Calculated properties

Within HSE06, CuNiPdY₃Si₃ (space group P6̄, no. 174) is found to have a calculated bandgap energy of 0.00 eV. Co₃Ta (space group Pmmn, no. 59) was studied in PET-OMat-S (machine-learned potential), where its K0 equals 220 GPa. Within MACE-MPA-0 (machine-learned potential), YSc2SnC (space group P4/mmm) is found to have a minimum optical phonon frequency ω_min at the Γ point (imaginary modes negative) of 82.47 1/cm. Within r2SCAN, Hf5ZrC2P2 (space group Amm2) is found to have a V/N of 16.0 Å³/atom. Ag₂P₂Se₇ (space group C2/m, no. 12) was studied in MACE-MPA-0 (machine-learned potential), where its heat of formation equals 0.11 eV per atom. HgLiPS₄ (space group I4̄, no. 82) was studied in HSE06, where its mass density equals 3.665 g/cc, its mean nearest-neighbor separation equals 2.171 angstrom, its unit-cell edge length a equals 5.948 angstrom, its c-axis length equals 9.393 angstrom and its mean bond length between the Li site and its 4 nearest neighbours equals 2.444 angstrom. TiMoCu4Ag2 (space group P-4m2) was studied in HISS, where its density of states N(E) averaged over approximately EF ± 0.2 eV equals 0.326 states/eV per atom, its near-EF spin polarization equals -13.72 % and its largest local magnetic moment (spin contribution) equals 3.010 Bohr magnetons. Within r2SCAN, ordered ScSn₀.₇₅Ge₀.₂₅ (space group Pmm2, no. 25) is found to have a heat of formation of -0.70 eV per atom. Within PBEsol, Cd₇STe₆ (space group R3m, no. 160) is found to have a V/N of 32.8 Å³/atom. B11 TiAg (space group P4/nmm) was studied in r2SCAN, where its heat of formation equals -0.06 eV per atom. Measurements on it find a formation enthalpy of -3.199 kJ/mol (powder, direct synthesis calorimetry). Within r2SCAN-L, fcc iridium is found to have a V/N of 14.5 Å³/atom. In experiments on it, the volume is 14.15 Å³/atom (diffraction). Mg₄Y₃Sr (space group P4/mmm, no. 123) (cell parameters taken from SrCa₃Mg₄) was studied in PBEsol+SOC, where its density of states N(E) averaged over approximately EF ± 0.2 eV equals 1.241 states/eV per atom. D03 triiron aluminide was studied in LDA, where its density of states N(E) averaged over approximately EF ± 0.2 eV equals 1.272 states/eV per atom, its average band velocity magnitude at EF equals 1.542 10⁵ m/s, its near-EF spin polarization equals 48.21 % and its largest local magnetic moment (spin contribution) equals 2.148 Bohr magnetons. Experimentally, it has an ordered moment of 2.18 μB (DO3, for Fe, 300 K, Fe_II site, spin moment, corrected to perfect atomic order). tetragonal calcium titanium oxide (uniaxially strained by +1.5% along [110]) was studied in rigid-ion Morse (force field), where its strain energy per atom equals 1.588 meV atom⁻¹ and its uniaxial stress σ (positive in tension) equals 2.957 GPa. Within PBEsol, BaP₃ (space group P2₁/c, no. 14) is found to have a calculated smallest valence-to-conduction band gap at the same k-point of 1.345 eV. Mg₃Au₂Y₃ (space group P6̄2m, no. 189) (cell parameters taken from Y₃Au₂Ag₃) was studied in SG4, where its calculated bandgap energy equals 0.00 eV. Within r2SCAN, CrVB₈ (space group Pmn2₁, no. 31) (P = 8 GPa) is found to have a V/N of 7.3 Å³/atom. PtFe₅Cr (space group R3m, no. 160) was studied in SevenNet-l3i5 (machine-learned potential), where its elastic stiffness coefficient c44 equals 53.21 GPa, its Voigt-Reuss-Hill Poisson ratio ν_VRH equals 0.389, its speed of sound (longitudinal, polycrystalline) equals 5.611 km/s, its polycrystalline transverse sound velocity equals 2.395 km/s and its Debye temperature derived from elastic moduli equals 350.0 K. Ac2HfN2O2 (space group I4/mmm) was studied in mBEEF, where its R(589 nm) equals 15.70 %, its refractive index n (λ = 589 nm) equals 2.288, its extinction coefficient at 589 nm equals 0.214, its refractive index n (λ = 193 nm) equals 2.720 and its extinction coefficient at 193 nm equals 0.971. Within vdW-DF, GeH3Cl (space group Cmc21) (remark: doubtful) is found to have a hole effective mass (harmonic mean over directions) of 1.797 m_e. Al₄CuIr₅ (space group P4/mmm, no. 123) ((001) biaxial strain, ε = -1.5%) was studied in MACE-MPA-0 (machine-learned potential), where its V/N equals 13.4 Å³/atom. Within PBEsol, FeNi3B4 (space group Pmm2) is found to have a heat of formation of -0.35 eV per atom. Within PBEsol, CuNa₂PS₄ (space group I4̄2m, no. 121) is found to have a heat of formation of -0.61 eV per atom. ordered Ta₀.₅Nb₀.₅O₂ (space group Pmn2₁, no. 31) (P = 5 GPa) was studied in MACE-MPA-0 (machine-learned potential), where its V/N equals 11.9 Å³/atom. Within rVV10, NbS2 (space group R-3m) (+3% uniaxial strain along [1-100]) is found to have a density of states N(E) averaged over approximately EF ± 0.2 eV of 0.679 states/eV per atom, an average band velocity magnitude at EF of 3.982 10⁵ m/s, a strain energy per atom of 6.953 meV atom⁻¹ and a uniaxial stress σ (positive in tension) of 3.637 GPa. Hf₄CN₂ (space group P1, no. 1) (P1 chemical order, 75% hetero-pairs) was studied in HSE06 (remark: doubtful: it includes the strain energy of another functional's geometry), where its energy relative to the ordered C2/m structure equals -22.24 meV atom⁻¹. InPd₅Zr (space group P4/mmm, no. 123) was studied in PBEsol (remark: without LO-TO splitting), where its highest optical phonon frequency at Γ equals 215 1/cm. Ti3Pt2NiSi3 (space group Imm2) was studied in r2SCAN0, where its calculated smallest valence-to-conduction band gap at the same k-point equals 2.117 eV. Within LDA, Zn₂HgCdMg₄Se₈ (space group Pm, no. 6) is found to have a calculated bandgap energy of 0.81 eV. Within WC, ZnFe₆Ta (space group P4/mmm, no. 123) is found to have a density of states N(E) averaged over approximately EF ± 0.2 eV of 0.810 states/eV per atom, a near-EF spin polarization of -10.19 % and a largest local magnetic moment (spin contribution) of 2.093 Bohr magnetons. NiPtHf₂Ge₂ (space group R3m, no. 160) was studied in MACE-MPA-0 (machine-learned potential), where its minimum optical phonon frequency ω_min at the Γ point (imaginary modes negative) equals 78.49 1/cm. GeSiO4 (space group P-421m) (+0.8% biaxial strain in the (001) plane) was studied in SCAN, where its V/N equals 8.7 Å³/atom.